Simulation summary

r²SCAN+rVV10 predicts that CoNiB2 (Pmn21) has a density of electronic states g(E) within roughly 0.2 eV on either side of the Fermi level of 0.410 states/eV per atom.
PBEsol+SOC gives Ga2Rh2Ge (#164) a density of electronic states g(E) within roughly 0.2 eV on either side of the Fermi level of 0.532 states/eV per atom.
DFT-PBEsol predicts that Heusler SnCo2Sc has a density of electronic states g(E) within roughly 0.2 eV on either side of the Fermi level of 0.387 states/eV per atom, a Fermi velocity averaged over the Fermi surface of 4.138 10⁵ m/s, a spin polarization near EF of 76.78 % and a largest single-site spin moment (m_max) of 0.628 Bohr magnetons. In experiments on SnCo2Sc (Fm-3m), the ordered moment is 0.55 μB (for Co, magnetization at 5 K).
DFT-PBEsol predicts that Zn4Mo (#229) has a density of electronic states g(E) within roughly 0.2 eV on either side of the Fermi level of 0.677 states/eV per atom, a spin polarization near EF of -33.40 %, a G_VRH of 17.81 GPa, a Young's modulus (Voigt–Reuss–Hill average) of 48.99 GPa, a C11 of 71.33 GPa and a C12 of 62.80 GPa.
r²SCAN+SOC gives Au2MgSr (#123) a density of electronic states g(E) within roughly 0.2 eV on either side of the Fermi level of 0.455 states/eV per atom.
DFT-PBEsol gives AlYGe (#63) a density of electronic states g(E) within roughly 0.2 eV on either side of the Fermi level of 0.283 states/eV per atom, a Drude plasma energy ħω_p averaged over directions of 3.534 eV and a direction-averaged ρλ of 25.56 10⁻¹⁶ Ω m².
rev-vdW-DF2 predicts that AgCu5 (P4/mmm) (at 20 GPa) has a density of electronic states g(E) within roughly 0.2 eV on either side of the Fermi level of 0.279 states/eV per atom.
rSCAN gives AlB2-type HfB2 (ε = +2% along [1-100], all other strain components zero) a density of electronic states g(E) within roughly 0.2 eV on either side of the Fermi level of 0.094 states/eV per atom, an energy relative to the unstrained structure of 7.309 meV per atom and a uniaxial stress (+ tensile, − compressive) of 11.67 GPa.